Simulation summary

| formula | symmetry | system | measured | method | remark | result |
|---|---|---|---|---|---|---|
| ordered HfS0.5Se1.5 | Cm, #8 | - | - | rev-vdW-DF2 | - | mean atomic volume 24.2 Å^3/atom |
| TiMo2WS8 | P3m1, #156 | - | - | PBE+D3(BJ) | - | density 5.378 g/cc; average nearest-neighbor distance 2.405 Å; unit-cell edge length a 3.183 Å; lattice constant c 23.94 Å; average of the 6 shortest interatomic distances from the W site 2.413 Å |
| ordered CdS0.75Se0.25 | C2/m, #12 | under biaxial strain of -1% in the (001) plane | - | PET-OMAD-S (machine-learned potential) | - | strain-induced change in total energy 1.732 meV per atom; average of the two in-plane principal stresses (tension taken as positive) -1.377 GPa |
| Nb2Si3C5 | R3m, #160 | - | - | DFT-PBEsol | - | formation energy per atom -0.02 eV per atom |
| ordered In0.25Ga0.75N | P-4m2, #115 | under biaxial strain of -1.2% in the (001) plane | - | GFN1-xTB (tight binding) | - | strain-induced change in total energy 1.579 meV per atom; average of the two in-plane principal stresses (tension taken as positive) -1.591 GPa |
| Cu3TaAs2I2 | Cmm2, #35 | under biaxial strain of +1.5% in the (010) plane, other dimensions fixed | - | DFT-PBE | - | reciprocal of the direction-averaged inverse hole effective mass 0.441 m0 |
| CoFe | Cmmm, #65 | under uniaxial strain of +2.25% in the [001] direction | unstrained CoFe (Pm-3m): saturation moment per atom = 2.42 μB (ordered alloy) | DFT (LDA) | - | magnetic moment 2.16 μB/atom |
| NiAs-type AlP | P63/mmc | - | - | WC | doubtful: it includes the strain energy of another functional's geometry | ΔE relative to the WZ phase 183.0 meV per atom |
| Ge3N4 | I-43d, #220 | - | - | SevenNet-l3i5 (machine-learned potential) | - | mean atomic volume 11.6 Å^3/atom |
| Sb2B3N5 | R3m, #160 | under uniaxial strain of +2% in the [0001] direction, other dimensions fixed | - | DFT-PBEsol | - | density of states within about 0.2 eV of the Fermi energy 0.310 states/eV per atom; strain-induced change in total energy 3.108 meV per atom; longitudinal stress in uniaxial tension (+) or compression (−) 4.323 GPa |
| ordered Mg0.4Zn0.6O | Cm, #8 | under uniaxial strain of +1.5% in the [100] direction | - | SevenNet-l3i5 (machine-learned potential) | - | strain-induced change in total energy 1.325 meV per atom; longitudinal stress in uniaxial tension (+) or compression (−) 2.307 GPa |
| NbWMo2 | P2/m, #10 | - | - | DFT-PBE | - | calculated band gap 0.00 eV |
| Hf3Nb2Al3 | P6_3/mcm, #193 | at the lattice parameters of Ti3Nb2Al3 | - | DFT-PBE | - | calculated band gap 0.00 eV |
| SnGe | F-43m | at 1.5 GPa | - | DFT-PBE | without LO-TO splitting | ω_max(Γ) 225 1/cm |
| ordered Si0.5Ge0.5O2 | Cmmm, #65 | - | - | vdW-DF-cx | - | mean atomic volume 8.8 Å^3/atom |
| AgCl | F-43m | - | AgCl (Fm-3m): shear modulus = 7.1 GPa, Young's modulus = 20 GPa | DFT-PBEsol | - | Voigt–Reuss–Hill shear modulus 2.33 GPa; Hill Young's modulus E_H 6.85 GPa; single-crystal elastic constant C11 40.83 GPa; single-crystal elastic constant C12 38.63 GPa; single-crystal elastic constant C44 3.82 GPa |
| TiSi | Cmmm | - | TiSi (Pnma): density = 4.21 g/cm³ (X-ray) | DFT-PBE | - | unit-cell edge length a 3.657 Å; unit-cell parameter b 4.189 Å; lattice constant c 3.811 Å; density 4.320 g/cc; average nearest-neighbor distance 2.641 Å; shortest Ti–neighbor distance in the first coordination shell 2.641 Å |
| ordered Si0.5Ge0.5 | P-6m2, #187 | under biaxial strain of +1.6% in the (0001) plane, other dimensions fixed | - | DFT (r2SCAN) | - | lowest optical-branch frequency at the BZ center (negative for an imaginary mode) 77.81 1/cm |
| hexagonal GeO2 | - | - | band gap = 6.6 eV (hexagonal, quartz type) | WC | - | calculated minimum direct energy gap 3.462 eV |
| GaS | R-3m, #166 | - | GaS (P63/mmc): volume = 21.57 Å³/atom (diffraction) | PBE+D3(BJ) | - | mean atomic volume 21.5 Å^3/atom |
| ordered Hf0.5Zr0.5O2 | P-4m2, #115 | - | - | GW (G0W0@PBE) | - | calculated band gap 5.82 eV |
| Au2In6Sn | P-3m1, #164 | P3m1 ordered phase, 17% dissimilar pairs | - | PET-MAD-S 1.6 (machine-learned potential) | - | mean atomic volume 25.7 Å^3/atom |
| Sc2In3BN6 | Cm | - | - | PET-OMat-S (machine-learned potential) | - | formation energy per atom -0.52 eV per atom |
| PbGe2SnTe5 | P3m1, #156 | under biaxial strain of +3% in the (0001) plane | - | DFT-PBE | - | density of states within about 0.2 eV of the Fermi energy 0.479 states/eV per atom |